Crystal	Space group	Case	experiment	Functional	Remark	Result
trigonal ordered MoS1.25Se0.75	P3m1	neutral vacancy on the molybdenum sublattice (V(Mo)) (site 2 of 4), 36-atom cell, μi = μi(pure element)	-	SevenNet-0+D3(BJ) (machine-learned potential)	-	defect formation energy 3.61 eV
tetragonal TiRuGe	P4/nmm	-	-	rev-vdW-DF2	-	electronic DOS in a window of about ±0.4 eV centered on the Fermi energy 0.540 states/eV per atom
wurtzite InN(11-20) surface	-	9.0 Å thick film	InN (P63mc): electron affinity = 5.8 eV	DFT (PBE)	-	electron affinity (EA) 4.95 eV
IrCoNiSi6	I4mm	-	-	DFT (PBE)	-	formation energy per atom -0.45 eV atom⁻¹
trigonal ordered Mg0.25Zn0.75O(11-20) surface	P3m1	6.5 Å thick film	-	PBE+D3(BJ)	doubtful: it includes the strain energy of another functional's geometry	surface energy γ 1.53 J/m^2
β-PbO	-	neutral vacancy on the lead sublattice (V(Pb)), supercell size: 32 atoms	undoped PbO (massicot, Pbcm): band gap = 2.8 eV	HSE06@PBE	-	computed largest energy gap near the Fermi level 1.927 eV; computed HOMO-LUMO energy gap ΔEHL 1.927 eV
trigonal Sc2InN3	P-3m1	substitutional oxygen on the nitrogen site (O(N)) (next to 3 In and 3 Sc), 1 out of 12	-	MACE-MPA-0+D3(BJ) (machine-learned potential)	-	ΔE_sub -2.90 eV
D03-ordered Fe3Al	-	neutral vacancy on the iron sublattice (V(Fe)) (next to 4 Al and 4 Fe), Al-rich limit, 32-atom supercell	-	DFT (PBE)	-	defect formation energy 0.91 eV
rhombohedral ordered Si0.5Ge0.25Sn0.25	R3m	substitutional aluminum on the silicon site (Al(Si)) (next to 1 Ge and 3 Sn), 1 out of 14	-	DFT (PBEsol)	doubtful: it includes the strain energy of another functional's geometry	ΔE_sub 0.51 eV
SnGeO4	Cmmm	-	-	HSE06 hybrid DFT	-	computed bandgap 2.87 eV
Cd3SeTe2	P3m1	-	-	GLLB-SC	-	computed Eg (direct) 0.803 eV
LiZnP	F-43m	-	a = 5.77 Å (C1 type)	DFT (PBEsol)	-	lattice parameter a 5.674 Å
orthorhombic ZrPtSi2(100) surface	Pmn2_1	8.1 Å thick film	-	DFT-LDA	doubtful: it includes the strain energy of another functional's geometry	surface energy γ 1.48 J/m^2
orthorhombic W2MoSi6(001) surface	C222	6.6 Å thick film	-	DFT (PBEsol)	-	work function φ 4.35 eV
orthorhombic ordered RuP0.5Sb0.5(100) surface	Pmn2_1	9.4 Å thick film	-	r2SCAN meta-GGA	-	work function φ 4.80 eV
TiO2-B(110) surface	-	10.6 Å thick film	TiO2 (rutile, P42/mnm): mean surface energy = 2.2 J/m² (calorimetry)	DFT-LDA	-	surface energy γ 0.86 J/m^2
sinoite (Si2N2O)	-	-	a = 8.891, b = 5.478, c = 4.83 Å (diffraction, on the paper's own axes), density = 2.8 g/cm³ (theoretical (fully dense) density)	DFT (PBE)	-	lattice parameter a 8.966 Å; b 5.549 Å; unit-cell edge length c 4.898 Å; mass density 2.731 g cm⁻³; ⟨dNN⟩ 1.678 Å; avg. distance from Si to its 4 NNs 1.714 Å
rhombohedral WSTe	R3m	isolated sheet, 1 layer thick	-	optB88-vdW	-	cleaving energy 0.50 J/m^2
In2Ga2BAlAs6	Cm	-	-	r2SCAN meta-GGA	-	hole effective mass mh* harmonically averaged over directions 0.122 m_e
PtNiGeSi	Pmn21	-	-	DFT (PBE)	doubtful: it includes the strain energy of another functional's geometry	formation energy per atom -0.43 eV atom⁻¹
tetragonal SrCrO2	P4/mmm	-	-	PBE+rVV10L+U	-	maximum site-projected spin moment 3.543 μB
trigonal Se	P3_121	substitutional chlorine impurity (Cl(Se)), doped with 3.7% chlorine	-	PBE+D3(BJ)	-	lattice parameter a 4.101 Å; unit-cell edge length c 5.091 Å; average distance from the impurity site to the 2 nearest atoms 2.758 Å; change in cell volume per atom 1.322 %
trigonal ordered Sn0.125Ge0.625Si0.25	P3m1	-	-	GFN1-xTB (tight binding)	-	electronic DOS in a window of about ±0.4 eV centered on the Fermi energy 0.098 states/eV per atom
hexagonal Mg2Ag3In3	P-6m2	neutral native silver interstitial (Ag(i)), supercell size: 24 atoms	-	DFT (PBE)	-	maximum atomic displacement in the host lattice 1.626 Å